Computed values

We ran PET-OMAD-S (machine-learned potential) on CdBa₂As₂ (Ibam, No. 72) and found that its V/N is 31.8 Å³ per atom. Measurements on CdBa2As2 (Cmc21) find a volume of 32.18 Å³/atom (150 K, diffraction).
We ran r²SCAN on Pt₃TcO₆ (Cmmm, No. 65) (-3% (010) biaxial strain) and found that its density of states N(E) averaged over approximately EF ± 0.2 eV is 0.433 states/eV per atom, its strain energy per atom is 24.37 meV per atom and its average in-plane stress (σxx + σyy)/2 (tensile > 0) is -11.01 GPa.
We ran HSE06 on Al₅Ni₃Pt₂ (P4/mmm, No. 123) (remark: doubtful: it includes the strain energy of another functional's geometry) and found that its enthalpy of formation is -0.88 eV/atom.
When CH3N3O2S (P-1) is calculated with HISS, the electron effective mass is 4.29 mₑ.
We ran HSE12s on TiFePt2 (I4/mmm) and found that its density of states N(E) averaged over approximately EF ± 0.2 eV is 0.283 states/eV per atom, its spin polarization near EF is -5.83 % and its largest single-site spin moment (m_max) is 3.601 μ_B.
We ran PBEsol on rutile VO₂ (+1.2% strain applied along the [110] axis) and found that its net magnetization is 0.33 μB/atom.
When Al₅NiCo₂Ir₂ (C2/m, No. 12) is calculated with PBEsol, the density ρ is 9.332 g/cc, the mean nearest-neighbour distance is 2.487 Å, the unit-cell edge length a is 12.22 Å, the length of lattice vector b is 4.143 Å, the lattice constant c is 5.062 Å and the lattice angle β of the conventional cell is 104.9 degrees.
We ran r²SCAN on As₆WO₁₂ (R3̄, No. 148) (remark: doubtful) and found that its electron effective mass is 1.73 mₑ.
When SbAs (C2/c, No. 15) is calculated with r²SCAN+rVV10 (remark: doubtful: the cells may differ in a second way, such as a distortion that only some of them made, so their differences needn't come from the stated change), the density of states N(E) averaged over approximately EF ± 0.4 eV is 0.160 states/eV per atom.
We ran r²SCAN+D3(BJ)-ATM on H8NC3Cl (P21/c) (+1.2% uniaxial strain along [010]) and found that its lowest zone-centre optic mode frequency (negative when imaginary) is 32.49 1/cm, its ⟨ε∞⟩ is 2.487 and its orientationally averaged refractive index in the long-wavelength limit is 1.577.
We ran N12-SX on Al₄N₂PAs (Pmm2, No. 25) and found that its optical absorption threshold at 10 per micron is 2.438 eV, its R at 589 nm is 23.01 %, its real part of the complex refractive index at 589 nm is 2.842, its optical extinction coefficient at a wavelength of 589 nm is 0.062, its real part of the complex refractive index at 193 nm is 2.254 and its optical extinction coefficient at a wavelength of 193 nm is 1.307.
We ran r²SCAN on CdAlPTe (R3m) and found that its directionally averaged hole effective mass (harmonic mean) is 0.285 mₑ, its isotropic shear modulus μ (Hill approximation) is 27.89 GPa, its VRH Young's modulus is 72.40 GPa, its C11 is 98.46 GPa and its C12 is 36.03 GPa.
We ran BLYP on AgLiNaF₆ (P3̄1c, No. 163) (remark: doubtful: the average over energy may be far from the value at the Fermi level itself, and can even change the other way) and found that its density of states N(E) averaged over approximately EF ± 0.4 eV is 0.612 states/eV per atom.
We ran HSE06 on Pb₂Sn₂SeTe₃ (Cmmm, No. 65) (at p = 3 GPa) and found that its V/N is 30.2 Å³ per atom.
When SnSc₂MgO₆ (P6̄m2, No. 187) is calculated with optPBE-vdW, the directionally averaged hole effective mass (harmonic mean) is 1.236 mₑ.
When Sn₂HfGeO₈ (Cmmm, No. 65) is calculated with HSE06, the theoretical direct gap Eg,dir is 3.659 eV.